Calculated properties

tetragonal Pd5ScTe [P4/mmm, no. 123], P(Te), 1 in every 4 substituted by HSE06 => substitutional energy -0.37 eV
orthorhombic Al5Ru6Mo(001) [Immm, no. 71], d_slab = 6.3 Å by HISS => computed band gap 0.00 eV
Hf2ZrTiN4 [C2/m], (010) surface, 6.3 Å film by PBEsol => work function Φ 3.26 eV
orthorhombic NiPdPtCr [F222, no. 22], Mn(Cr), 1 in every 8 substituted by PBEsol+DMFT => highest long-lived on-site d-electron moment in the paramagnetic (PM) phase 3.734 μ_B, max. instantaneous d moment 3.867 μ_B
triclinic WTa2CN2 [P1, no. 1] by mBEEF => mean density of states in a window of roughly ±0.4 eV centred on EF 0.152 states/eV per atom
Mg3IrO6 [R-3], Os substituting for Ir (site 2 of 2), 1 in 4 by PET-OMat-S (machine-learned potential) (remark: not the ground state) => substitutional energy -1.76 eV
triclinic AgCuPd2Ni2 [P-1, no. 2] by r2SCAN => mean density of states in a window of roughly ±0.4 eV centred on EF 0.961 states/eV per atom, spin polarization P close to the Fermi level -66.44 %, maximum local spin moment 0.769 μ_B
In3GaBi4 [P-43m], Si substituting for Ga, 1 in 4 by LDA (remark: doubtful: it includes the strain energy of another functional's geometry) => substitutional energy 1.05 eV
trigonal Zr3S2Se4 [P3m1, no. 156], Sb(Se) (site 4 of 4), 1 in every 16 substituted by r²SCAN+D3(BJ) => substitutional energy 2.71 eV
tetragonal nickel antimonate(100) [P42/mnm, no. 136], d_slab = 7.0 Å by HSE06 => magnetic moment 0.22 μ_B/atom
orthorhombic Zr4N [Cmce, no. 64] by PBEsol => V/N 18.8 Å3/atom
tetragonal MnZn3La2Ge4 [P-4m2, no. 115], Mn(i)×, pure-element reservoirs, 30-atom supercell by SevenNet-0 (machine-learned potential) => formation energy 1.75 eV
tetragonal Sn2Rh2Sr(100) [P4/nmm, no. 129], d_slab = 9.0 Å by r²SCAN+SOC => mean density of states in a window of roughly ±0.2 eV centred on EF 0.583 states/eV per atom
trigonal Ga8P7As [P3m1, no. 156], Al(Ga) (site 6 of 8), 1 in every 24 substituted by PBEsol => substitutional energy -0.31 eV
La5Ag2Sb [I4/mcm], neutral La vacancy (12-fold site), 32-atom cell by HSE06 => mean density of states in a window of roughly ±0.4 eV centred on EF 0.950 states/eV per atom
monoclinic Ni2PdGe2 [Pm, no. 6] by r²SCAN+rVV10 => V/N 13.2 Å3/atom
tetragonal In2CuLiSe4 [I-42m, no. 121], Ge(In), 1 in every 8 substituted by HSE06 => computed largest energy gap near the Fermi level 0.711 eV, computed gap between the highest occupied and lowest unoccupied levels 0.000 eV; vs measured: undoped In2CuLiSe4 (alloy, I-42d): band gap 1.5 eV
hexagonal silica [P6322, no. 182], Sb(Si), 1 in every 12 substituted by PBEsol => net spin magnetic moment per cell 1.001 μ_B, maximum local spin moment 0.242 μ_B
cubic cadmium oxide(001) [Fm-3m, no. 225], d_slab = 11.8 Å by LDA (remark: doubtful) => work function Φ 5.21 eV
orthorhombic AgBaSi(100) [Immm, no. 71], d_slab = 6.7 Å by HSE06 => computed band gap 0.00 eV
orthorhombic MnCr5Ta6(001) [Immm, no. 71], d_slab = 6.5 Å by HISS (remark: doubtful: it includes the strain energy of another functional's geometry) => surface energy per unit area 1.54 J/m²
tetragonal In3Al2LiS4Se4 [P-4, no. 81] by PET-OMAD-S (machine-learned potential) => Hill shear modulus 16.96 GPa, Hill-averaged Young's modulus 42.85 GPa, Γ-point frequency of the computational cell's topmost phonon branch 445.6 1/cm, LiIn5S4Se4–LiAl5S4Se4 mixing energy (P-42m endmembers as reference) -9.566 meV atom⁻¹, Poisson's ratio from the Hill-averaged bulk and shear moduli 0.263, polycrystalline longitudinal elastic wave velocity vl 3.573 km/s
Sn2Ge3Se4Te [Cm] by HSE06 => min. internuclear distance 2.571 Å
Cu2CdSiSe3Te [Cm] by HSE06 => heat of formation -0.47 eV/atom